First-principles data

When CsSbS2 [P21/c] is calculated with DFT (r2SCAN), the V/N is 33.7 Å3/atom. As measured, it has a volume of 32.64 Å³/atom (diffraction).